Computed values

When W2Mo2Ni in P1 (+0.75% biaxial strain in the (001) plane) is calculated with DFT-PBEsol (remark: doubtful: it relaxed to a cell whose proportions differ from the given one's by over 8%), the atomic volume is 14.8 Å3/atom.
We ran rev-vdW-DF2 on AsSb₅ in Cm, monoclinic ((001) plane strained biaxially by -2.4%) and found that its atomic volume is 30.4 Å3/atom.
We ran HSE06+D3 on SiCl₃ in R-3, rhombohedral and found that its atomic volume is 31.6 Å3/atom.
We ran DFT-r2SCAN on CoIr₄Zn in P4/mmm, tetragonal and found that its atomic volume is 13.6 Å3/atom.
We ran DFT-PBEsol on MnAlPb in P4/nmm, tetragonal and found that its atomic volume is 18.1 Å3/atom.
When Zr₄GaB in P4/mcc, tetragonal (at 10 GPa) is calculated with DFT-PBEsol, the atomic volume is 16.6 Å3/atom.
When Ag₂TcFCl₅ in I4mm, tetragonal is calculated with DFT-r2SCAN, the atomic volume is 23.4 Å3/atom.
We ran DFT-HSE06 on Ti₂RuNiAs₂ in I-42d, tetragonal and found that its atomic volume is 15.6 Å3/atom.
When Ti₆O in P-31m, trigonal (-1% uniaxial strain parallel to [0001]) is calculated with GFN1-xTB (tight binding), the atomic volume is 15.7 Å3/atom. Experimentally, unstrained Ti6O (P-31m) has a volume of 15.43 Å³/atom (diffraction).
When Ni₂SiO₄ spinel (-1% uniaxial strain parallel to [111]) is calculated with PET-OMat-S (machine-learned potential), the atomic volume is 9.5 Å3/atom. Experimentally, unstrained Ni2SiO4 (Fd-3m) has a volume of 9.30 Å³/atom (293 K, diffraction).
We ran MACE-MPA-0 (machine-learned potential) on BaPbTeO₆ in P312, trigonal and found that its atomic volume is 17.4 Å3/atom.
When CoAuCuIn₃ in P-3m1, trigonal is calculated with DFT-r2SCAN, the atomic volume is 19.4 Å3/atom.
We ran vdW-DF2 on FrLi₃S₂ in P-3m1, trigonal and found that its atomic volume is 34.2 Å3/atom.
We ran GFN1-xTB (tight binding) on Ge3C2 in I-4m2 (at 6 GPa) and found that its atomic volume is 14.2 Å3/atom.
We ran DFT-r2SCAN on CoCu₃Al₆ in P3m1, trigonal and found that its atomic volume is 14.2 Å3/atom.
We ran rVV10 on C₄Cl₄S₃ in P-1, triclinic (at 1.5 GPa) and found that its atomic volume is 18.7 Å3/atom. In the lab, C4Cl4S3 (P-1) at ambient pressure shows a volume of 21.18 Å³/atom (180 K, diffraction).
We ran MACE-MPA-0 (machine-learned potential) on AsTe in Fm-3m, cubic and found that its atomic volume is 25.9 Å3/atom.
When C4H4N8 in P21/c is calculated with r2SCAN+D3(BJ), the atomic volume is 10.1 Å3/atom. Experimentally, it has a volume of 10.52 Å³/atom (293 K, diffraction).
We ran DFT-PBEsol on Ba4Ta2O9 in P63/m and found that its atomic volume is 17.5 Å3/atom. Measurements on it find a volume of 17.83 Å³/atom (diffraction).
When Zr2BAs in Cmcm is calculated with PET-OMAD-S (machine-learned potential), the atomic volume is 16.2 Å3/atom.
We ran DFT-r2SCAN on Sr₄NbSb₃O₁₄ in Cm, monoclinic and found that its atomic volume is 14.0 Å3/atom.
When Pd₃InSn₂ in P6/mmm, hexagonal (ordered P6/mmm structure with 60% unlike-atom pairs) is calculated with PET-OMAD-S (machine-learned potential), the atomic volume is 20.0 Å3/atom.
When RbK₄CuAs₂ in R-3m, rhombohedral is calculated with DFT-PBEsol, the atomic volume is 30.7 Å3/atom.
We ran DFT-r2SCAN on EuCuSF in P4/nmm, tetragonal (+1% uniaxial strain parallel to [001]) and found that its atomic volume is 16.3 Å3/atom. In the lab, unstrained EuCuSF (P4/nmm) shows a volume of 16.85 Å³/atom (diffraction).